crystal	symmetry	system	theory	remark	result	experimental value
4H-SiC	P63mc	N on C's site next to P on C's site, 4H polytype, charge +1, spin 1/2, on the hexagonal site of C and the hexagonal site of C, about C1 symmetry, nucleus: N with 4 Si at 1.88 to 1.90 Å, part of the defect, 1.88 Å from the atom with the most spin	HSE06	sensitive to the k-mesh	¹⁴N HFC principal value Aii (lowest in magnitude) 51.9 MHz; intermediate-magnitude principal value of the ¹⁴N hyperfine tensor 52.1 MHz; largest-magnitude principal component of the nitrogen-14 hyperfine interaction 56.2 MHz; core-polarization contribution to the ¹⁴N isotropic hyperfine coupling constant -0.23 MHz	-
Sb (single atom) / free-standing pristine 1L 1T-ZrS₂	-	-	rev-vdW-DF2 on r2SCAN+rVV10 geometries	not checked against measurements	energy barrier for passing through the monolayer from the landing site 2.75 eV	-
diamond cubic silicon	Fd3̄m	complex of the H interstitial and the C interstitial, charge 0, spin 1/2, about C1 symmetry, nucleus: Si with 4 Si at 2.33 to 2.36 Å, 3.69 Å from the atom with the most spin	PBEsol on HSE06 geometries	the isotropic part lacks core polarization	isotropic part of the ²⁹Si hyperfine tensor -18.1 MHz; anisotropic ²⁹Si hyperfine constant b (A∥ = a + 2b) -2.78 MHz	-
Hf₂Hg	I4/mmm	-	r2SCAN	the lattice has imaginary phonons at 295 K in one or more functionals	a 3.340 Å; lattice parameter c 11.565 Å	a = 3.345, c = 11.496 Å
hydroxylated monoclinic ZrO2(-111), with 4.5 bridging OH per nm²	-	reaction O-H* + HfCl4 → O-HfCl3* + HCl at a full inhibitor layer of trimethoxy(propyl)silane (bound by Si(nPr)(OMe)3 + H* → SiC5H13O2* + CH4O; 2.3 per nm²), 1.33 nm² cell	r2SCAN+rVV10	other bonds change too	q_Bader of the reacting O atom at the transition state -1.34 e; q_Bader of the reacting H atom at the transition state 0.42 e; q_Bader of the reacting Hf atom at the transition state 2.57 e; q_Bader of the reacting Cl atom at the transition state -0.43 e	-
gaseous MoO2HF	-	-	PBE0-D3(BJ)	-	molecular dipole 1.43 D; ε_HOMO -9.93 eV; theoretical energy difference between the LUMO and the HOMO 6.41 eV; vibrational zero-point energy 41.2 kJ/mol; standard molar entropy at 298 K 302 J/(mol K); harmonic wavenumber of the most intense infrared absorption 1043 cm^-1	-
amorphous In-Ga-Zn-O (In:Ga:Zn = 2:2:1)	-	O atom (bonded to 1 In and 2 Ga; 3.80 Å from the defect) at interstitial H (charge -1; as a hydroxyl; nearest metals Ga at 2.3 Å, In at 2.7 Å, Ga at 2.9 Å, In at 2.9 Å and Ga at 2.9 Å)	r2SCAN	such values missed their lab check; a learned potential made the glass; metals trap two of the electrons, and in HSE06 such forms are almost never as stable as charge +1	nuclear quadrupole coupling constant C_Q of ¹⁷O 5.20 MHz; η (EFG) 0.18	-
bixbyite indium oxide	-	Bi substituting for In, In site type: 6 × O at mean 2.19 Å, spin polarization 1 μB at q = +1 and 0 μB at q = 0	DD-r2SCAN	from an extrapolated curve; such barriers missed their lab check, and real ones can be far lower	Eb,n (classical, CC diagram, q = +1 before capture) 0.09 eV	-
AuClTe₂	Cmcm	r2SCAN-relaxed structure, a < c < b	r2SCAN	without dispersion, so weakly bound layers or chains may lie too far apart; its Fermi surface is small, so slight doping could change this greatly	resistivity–mean free path product for transport along a, constant-λ approximation 126 ×10⁻¹⁶ Ω m²; (ρ₀λ)_b, constant mean free path 4190 ×10⁻¹⁶ Ω m²; ρ₀λ product along c (constant mean free path approximation) 168 ×10⁻¹⁶ Ω m²; ρλ (constant λ, from direction-averaged σ) 213 ×10⁻¹⁶ Ω m²	-
Ni-substituted polar orthorhombic ZrO₂ with Ni on 9.38% of cation sites and 4.69% of the O sites vacant to compensate it	-	zero stress, single Zr₂₉Ni₃O₆₁ SQS, single domain, axis 1 ∥ long axis, axis 3 ∥ P (fluorite reference)	HSE06	not checked against measurements	elastic stiffness coefficient c11 (Voigt notation) 279 GPa; elastic stiffness coefficient c22 (Voigt notation) 360 GPa; elastic stiffness coefficient c33 (Voigt notation) 354 GPa; elastic stiffness coefficient c23 (Voigt notation) 117 GPa; elastic stiffness coefficient c13 (Voigt notation) 77 GPa; elastic stiffness coefficient c12 (Voigt notation) 108 GPa	-
planar-constrained hexagonal h-AlN with 16.7% of the cations replaced by B and 16.7% by Y	-	fully relaxed Al₃₂B₈Y₈N₄₈ supercell, one special quasi-random structure	r2SCAN	not checked against measurements	energy difference from the wurtzite phase, E − E_wurtzite 264.7 meV per formula unit	-
anatase-phase TiO₂ with 2 Al substituted for Ti and 2 H inserted interstitially in a cell of 8 formula units	-	lowest-energy configuration in the search, zero-stress geometry, symmetry P21, a ≤ b along the parent anatase axes, single-domain crystal at constant strain, 0 K	r2SCAN+rVV10 with PBEsol's Born charges and ε∞	this method missed its lab check	εr along b between E = −1 and +1 MV/cm 36.1; polarisation response to a 1 MV/cm field along b, in the less polarisable sense 3.10 μC/cm²; energy storage density at 1 MV/cm along b, in the stiffer direction 1.53 J/cm³; induced polarization ΔP at E = 1 MV/cm in the more polarizable sense of b 3.13 μC/cm²; ESD at 1 MV/cm along b (softer bias polarity) 1.57 J/cm³	-
otherwise H-terminated diamond (111) surface	-	reaction C2H2(g) → C2H2* (addition to dangling bonds; one C atom bonds to each site) at two neighbouring top atoms (bare C and bare C), 0.88 nm² simulation cell	rev-vdW-DF2//r2SCAN+rVV10	not checked against measurements; a structure isn't fully relaxed; its electronic state is in doubt	adsorption energy before reaction (negative if bound) -0.22 eV; E(product) − E(separated reactants) -4.52 eV	-
the gas-phase dissociative electron attachment e⁻ + Mo(Me-amd)2 → Mo(Me-amd) + Me-amd⁻	-	Me-amd: N,N'-dimethylacetamidinato	ωB97M-V//ωB97X-D3(BJ)	not checked against measurements	thermochemical threshold Eth(0 K) 3.13 eV	-
amorphous In-Ga-Zn-O (In:Ga:Zn = 2:1:2)	-	15 O atoms (those within 4 Å of the defect) at an O vacancy holding two H (charge 0; as two H on metals; the missing O was bonded to 2 In and 2 Zn; nearest metals In at 2.2 Å, In at 2.2 Å, Zn at 2.6 Å, Zn at 3.1 Å and In at 3.7 Å)	r2SCAN	not checked against measurements; a learned potential made the glass	initial-state contribution to the mean oxygen 1s binding-energy shift from the same atoms in the absence of the defect -0.06 eV	-
Os + Bi system (two neutral atoms in free space)	-	lowest-lying state found, taken as positive with the positive pole at Bi	scalar-relativistic r2SCAN	-	permanent dipole moment (PDM) at R = 0.45 Å -0.32 D; permanent dipole moment (PDM) at R = 0.5 Å 1.81 D; permanent dipole moment (PDM) at R = 0.6 Å 2.50 D; permanent dipole moment (PDM) at R = 0.7 Å 3.54 D; permanent dipole moment (PDM) at R = 0.8 Å 3.34 D; permanent dipole moment (PDM) at R = 0.9 Å 2.98 D	-
amorphous InGaZnO4 (cooled at 270 K/ps)	-	O atom (bonded to 2 Ga and 2 Zn; 2.64 Å from the defect) at an O vacancy (charge 0; the missing O was bonded to 1 In, 1 Ga and 2 Zn; nearest metals In at 1.6 Å, Zn at 1.8 Å, Ga at 2.3 Å, Zn at 2.8 Å and Ga at 3.4 Å)	r2SCAN	such values missed their lab check; a learned potential made the glass	nuclear quadrupole coupling constant C_Q of ¹⁷O 2.28 MHz; η (EFG) 0.72	-
Be + Rb system (two neutral atoms in free space)	-	lowest electronic state found, relative to the separated-atom limit	scalar-relativistic PBE0	not checked against measurements	interaction energy at a separation of 0.1 Å 10253.6 eV; interaction energy at a separation of 0.125 Å 7094.9 eV; interaction energy at a separation of 0.15 Å 5127.7 eV; interaction energy at a separation of 0.2 Å 2951.1 eV; interaction energy at a separation of 0.25 Å 1886.9 eV; interaction energy at a separation of 0.3 Å 1302.6 eV	-
MoO₂Br(a) → MoO₂(a) + Br(a) on the Mo(111) facet	-	-	harmonic transition-state theory on RPBE//rev-vdW-DF2	-	log₁₀ of the forward rate constant kf (s⁻¹) at 200 °C 10.9; log₁₀ of the forward rate constant kf (s⁻¹) at 300 °C 11.2; log₁₀ of the forward rate constant kf (s⁻¹) at 400 °C 11.4; log10(k_rev/s⁻¹) at 300 °C, per site at unit coverages 9.3	-
the gas-phase reaction [Pb(OtBu)2]2 → 2 Pb(OtBu)2	-	-	a collision-limit estimate on r2SCAN-D4//PBE0-D3(BJ)	not checked against measurements	upper bound on log10(k∞/s⁻¹) at 200 °C 1.3; upper bound on log10(k∞/s⁻¹) at 300 °C 4.7; upper bound on log10(k∞/s⁻¹) at 400 °C 7.0	-
oxygen vacancy (V_O) in amorphous gallium zinc oxide with Ga:Zn = 1:1	-	162-atom model no. 5	HISS	a learned potential made the glass; not checked against measurements; corrected for the glass's own relaxation	CTL (+2/0) depth from the CBM, most stable site at each charge 0.49 eV	-
polar orthorhombic (Pca21) HfO₂	-	(111) film, ε_biax = +3%, homogeneous ferroelectric switching with a tetragonal intermediate structure	LDA	the same calculation in r2SCAN+rVV10 missed its lab check; the tetragonal structure is no minimum here, so the path may pass by others; real films switch at far lower fields	forward-switching intrinsic Ec, from the steepest gradient of the energy–polarization path 10.1 MV/cm; homogeneous-switching coercive field from the path's steepest slope, backward 10.3 MV/cm	-
titanium disilicide (TiSi₂)	Fddd	Si-on-Ti antisite, a < b < c	r2SCAN	-	ΔV_rel, 96-site supercell 1.2 Å^3; Bader net charge of the silicon atom in the antisite defect -0.06 e	-
NaCl-type MgO with 4 Be substituted for Mg per 16 formula units	-	one SQS realization, (001) film biaxially strained by +1%, symmetry P1	r2SCAN+rVV10	not checked against measurements	⟨Be–X⟩ bond length 1.595 Å; shortest bond distance involving beryllium 1.549 Å; effective coordination number of Be 3; maximum atomic displacement of Be relative to its ideal position 0.97 Å; ⟨Mg–X⟩ bond length 2.086 Å; shortest bond distance involving magnesium 1.971 Å	-